r2SCAN+D3(BJ) gives H$_{5}$NI$_{2}$ [Imm2, No. 44] (remark: without LO-TO splitting) a top zone-centre optical mode of 3262 cm⁻¹.
r²SCAN predicts that Si$_{5}$C$_{3}$ [R3m, No. 160] (-2% uniaxial strain along [0001]) (remark: without LO-TO splitting) has a top zone-centre optical mode of 835 cm⁻¹.
r²SCAN gives tellurium trioxide (TeO$_{3}$) [Pnna, No. 52] (remark: without LO-TO splitting) a top zone-centre optical mode of 850 cm⁻¹.
HSE predicts that LaPdNiZn intermetallic [R3m, No. 160] (remark: without LO-TO splitting) has a top zone-centre optical mode of 210 cm⁻¹.
BLYP gives ordered Hg$_{0.25}$Zn$_{0.75}$O [P-4m2, No. 115] (remark: without LO-TO splitting) a top zone-centre optical mode of 475 cm⁻¹.
optB86b-vdW predicts that wurtzite CdS [P63mc] (remark: without LO-TO splitting) has a top zone-centre optical mode of 290 cm⁻¹. Measurements on CdS (F-43m) find a highest zone-centre phonon of 246 cm⁻¹ (film, 4.1 nm, 100 K, in situ resonant Raman).
HISS+SOC gives Ag$_{2}$Ga$_{2}$STe$_{3}$ [C2, No. 5] (remark: without LO-TO splitting) a top zone-centre optical mode of 335 cm⁻¹.
GGA-PBEsol gives LaZn$_{4}$In intermetallic [Cmmm, No. 65] (remark: without LO-TO splitting) a top zone-centre optical mode of 224 cm⁻¹.
GGA-PBEsol gives scandium aluminum silicide (ScAl$_{2}$Si) [I-4m2, No. 119] (remark: without LO-TO splitting) a top zone-centre optical mode of 362 cm⁻¹.
HSE gives TaWMo$_{4}$ intermetallic [Cmmm, No. 65] (-1% biaxial strain in the (010) plane) (remark: without LO-TO splitting) a top zone-centre optical mode of 298 cm⁻¹.
PET-OMat-S (machine-learned potential) predicts that ScIr2AgB2 [Cmmm] (remark: without LO-TO splitting) has a top zone-centre optical mode of 643 cm⁻¹.
PET-MAD-S 1.6 (machine-learned potential) predicts that ZrTiW2Si2 [P4mm] (remark: without LO-TO splitting) has a top zone-centre optical mode of 411 cm⁻¹.
r²SCAN predicts that Mg3CdSSeTe2 [No. 8] (remark: without LO-TO splitting) has a top zone-centre optical mode of 307 cm⁻¹.
vdW-DF-C09 predicts that GeSe [Cmcm] (on the lattice of GeTe) (remark: doubtful: it relaxed to a cell whose proportions differ from the given one's by over 8%; without LO-TO splitting) has a top zone-centre optical mode of 260 cm⁻¹. As measured, unstrained GeSe (gamma, hexagonal layered, P63mc) has a highest zone-centre phonon of 269 cm⁻¹ (Raman spectroscopy).
GGA-PBEsol gives VNbCSn [P-6m2, No. 187] (remark: without LO-TO splitting) a top zone-centre optical mode of 659 cm⁻¹.
GGA-PBEsol predicts that ordered Cs$_{0.25}$K$_{0.75}$Cl [Cmmm, No. 65] (remark: without LO-TO splitting) has a top zone-centre optical mode of 157 cm⁻¹.